Computed values

We ran PBEsol on the (100) surface plane of ordered In0.6Al0.4P (No. 119) (4.0 Å film) and found that its electron affinity χ is 3.85 eV. We ran PET-OMat-S (machine-learned potential) on CdZnS2 (P3m1) and found that its volume per atom is 23.1 Å³ per atom. We ran PBE+D3(BJ) on a neutral Hf vacancy defect in HfSTe (No. 156) (27-atom cell) and found that its mean outward relaxation of the nearest neighbours around the defect is 0.093 Å and its maximum change in position of a host atom is 0.102 Å. We ran PET-OMAD-S+D3(BJ) (machine-learned potential) on HfSnS2Se2 (No. 10) and found that its lowest q = 0 optical phonon frequency ν_opt (minus sign if imaginary) is 57.15 cm^-1. When the (100) surface of PdCu5 (C2/m) (6.3 Å film) is calculated with PBEsol, the electronic DOS in a window of about ±0.2 eV centered on the Fermi energy is 0.416 states/eV per atom. When a nanosheet of GaAlO3 (No. 160) (2 layers) is calculated with PBE+D3(BJ), the mean nearest-neighbor separation is 1.835 Å, the vertical distance between the top and bottom atoms is 11.40 Å and the average layer-to-layer distance is 6.958 Å. When TiNbGe4 (No. 22) is calculated with MACE-MPA-0 (machine-learned potential), the formation energy from the elements is -0.41 eV/atom. We ran SevenNet-l3i5 (machine-learned potential) on brookite TiO2 (No. 61) and found that its volume per atom is 11.0 Å³ per atom. Experiment gives it a volume of 10.72 Å³/atom (diffraction). When the (0001) surface plane of phenacite-type Ge3N4 (4.7 Å film) is calculated with WC, the ionization energy is 6.06 eV. When a neutral P vacancy defect (site 4 of 6) in InGa3Al2P6 (No. 156) (36-atom cell) is calculated with PBE, the mean outward relaxation of the nearest neighbours around the defect is -0.181 Å and the maximum change in position of a host atom is 0.266 Å. We ran PBE on a Hf atom occupying a Zr lattice site in Zr2AlN (No. 194) (25% Hf) and found that its electronic DOS in a window of about ±0.4 eV centered on the Fermi energy is 0.366 states/eV per atom. We ran PBEsol on a neutral Cu-on-In antisite defect in In2Cu (No. 225) (24-atom cell, Cu-rich) (remark: doubtful) and found that its ΔEf is 0.80 eV.